First-principles data

trigonal Y2Al5BN8 in #156, at 3 GPa by PBE → unit cell dimension a 3.219 Å, unit-cell parameter c 20.75 Å, density 3.885 g/cc, avg. NN distance rNN 1.876 Å, shortest Y nearest-neighbour distance 2.109 Å, largest Y–ligand distance in the first coordination shell 2.329 Å
Mg2CuGeO4 in Cm, +1.5% uniaxial strain along [001] by LDA → electronic density of states near the Fermi level (within about 0.2 eV) 0.341 states/eV per atom
monoclinic rubidium lanthanum aluminum arsenide (RbLaAl2As2) in #6 by PBE → atomic volume 33.5 Å³/atom
orthorhombic yttrium scandium gallium nitride (YSc2Ga2N5) in #71 by SevenNet-0 (machine-learned potential) → incompressibility 197 GPa
rhombohedral CrTiCN in #160, -3% biaxial strain in the (0001) plane by PBEsol → unit cell dimension a 2.871 Å, unit-cell parameter c 14.44 Å, density 6.088 g/cc, avg. NN distance rNN 2.015 Å, shortest N nearest-neighbour distance 2.061 Å, largest N–ligand distance in the first coordination shell 2.082 Å
AuScSn2O6 in Pmm2, at 7.5 GPa by GW (G0W0 from PBE) → calculated direct gap Eg,dir 1.691 eV
tetragonal vanadium(IV) oxide in #87 by LDA → calculated band gap 0.00 eV; vs lab value: VO2 (monoclinic M1, P21/c): band gap = 0.7 eV (approximate, insulating phase below 68 C)
tetragonal molybdenum monophosphide in #109, on the lattice of TaP by r2SCAN → electronic density of states near the Fermi level (within about 0.2 eV) 0.607 states/eV per atom, average Fermi velocity 3.999 10⁵ m/s
MgO in Fm-3m, +1% uniaxial strain along [111] by PBEsol → atomic volume 9.4 Å³/atom; vs lab value: unstrained MgO (Fm-3m): volume = 9.33 Å³/atom (diffraction)
rhombohedral magnesium lead oxide (MgPbO3) in #161 by PBE+U (remark: doubtful) → orientationally averaged effective hole mass (harmonic average) 1.956 m_0
wurtzite AlSb in P63mc, at 0.5 GPa by PBE → c33 107.3 GPa, c44 22.99 GPa, νH 0.269, polycrystalline longitudinal sound velocity 4.657 km/s, S-wave velocity of the polycrystalline material 2.619 km/s, Debye temperature derived from elastic moduli 279.4 K; vs lab value: AlSb (F-43m) at ambient pressure: Poisson's ratio = 0.268 (isotropic average of measured elastic constants), longitudinal speed of sound = 4.91 km/s, transverse speed of sound = 2.84 km/s, Debye temperature = 292 K (referred to 0 K)
triclinic hafnium zirconium oxide (Hf3ZrO8) in #1 by GW (G0W0 from PBE) → calculated direct gap Eg,dir 5.997 eV
trigonal InGa2SbAs2 in #156 by PBE → c44 26.07 GPa, νH 0.257, empirically predicted hardness HV 4.368 GPa, polycrystalline longitudinal sound velocity 4.106 km/s, S-wave velocity of the polycrystalline material 2.349 km/s, Debye temperature derived from elastic moduli 256.6 K
orthorhombic Al2B2N3Sb in #25 by LDA (remark: doubtful: it includes the strain energy of another functional's geometry) → heat of formation -0.09 eV atom⁻¹
hexagonal titanium rhenium silicide (TiReSi) in #189, +3% uniaxial strain along [0001], other dimensions held by LDA → electronic density of states near the Fermi level (within about 0.2 eV) 0.274 states/eV per atom
Ca2MnCuO6 in P4/mmm by PBEsol → atomic volume 10.4 Å³/atom
rhombohedral GeSi4C5 in #160 by GFN1-xTB (tight binding) → calculated direct gap Eg,dir 3.053 eV
monoclinic Al3NPSb in #8, +1.5% uniaxial strain along [100] by r2SCAN → electronic density of states near the Fermi level (within about 0.2 eV) 0.143 states/eV per atom, energy difference ΔE with respect to the unstrained lattice 2.102 meV per atom, σ_uniaxial (tensile > 0) 2.324 GPa
tetragonal In2BP2Sb in #107 by PET-OMat-S (machine-learned potential) → atomic volume 26.1 Å³/atom
hexagonal BiNbAs2Cl2 in #187 by PBE+D3(BJ) → atomic volume 21.6 Å³/atom
B2 ScMg in #221 by r²SCAN+SOC → electronic density of states near the Fermi level (within about 0.2 eV) 1.060 states/eV per atom, average Fermi velocity 3.768 10⁵ m/s
CaGa2 in Imma by PBEsol → calculated band gap 0.00 eV
orthorhombic silver cadmium indium antimonide (AgCdInSb2) in #36 by PET-MAD-S 1.6 (machine-learned potential) (remark: doubtful: it relaxed to a cell whose proportions differ from the given one's by over 8%; without LO-TO splitting) → highest Γ-point phonon frequency 169 cm-1
CdSnSTe in P3m1 by PET-MAD-S 1.6 (machine-learned potential) → c11 59.03 GPa, c12 27.24 GPa, c13 7.24 GPa, c33 19.77 GPa, c44 -4.29 GPa
trigonal Ta2W2Se5Te3 in #156, +3% biaxial strain in the (0001) plane by rev-vdW-DF2 → (0001) out-of-plane strain -1.315 %
tetragonal tin germanide (SnGe) in #119 by PBE (remark: doubtful: it includes the strain energy of another functional's geometry) → heat of formation 0.18 eV atom⁻¹
BGeTe, two-dimensional structure by PBE → avg. NN distance rNN 2.165 Å, vertical distance between the top and bottom atoms 7.088 Å, unit cell dimension a 3.740 Å, avg. NN distance at the B site (4 neighbors) 2.296 Å
tetragonal lead metastannate in #99 by GW (G0W0 from PBEsol) → calculated direct gap Eg,dir 2.992 eV; vs lab value: PbSnO3 (Fd-3m): band gap = 2.8 eV (powder, UV-vis diffuse reflectance)
ZrP2 in P6/mmm, on the lattice of YP2 by PBEsol → electronic density of states near the Fermi level (within about 0.2 eV) 0.548 states/eV per atom, average Fermi velocity 7.336 10⁵ m/s
monoclinic Ni-Sn compound Ni3Sn4 in #12 by AM05 → electronic density of states near the Fermi level (within about 0.2 eV) 0.409 states/eV per atom
rhombohedral magnesium zinc oxide (MgZnO2) in #166 by PBE → calculated direct gap Eg,dir 2.716 eV; vs lab value: MgZnO2 (alloy, P63mc): band gap = 4.5 eV (film)
rhombohedral manganese zinc hafnium oxide (MnZnHf2O6) in #146 by PBEsol (remark: doubtful: it includes the strain energy of another functional's geometry) → heat of formation -2.56 eV atom⁻¹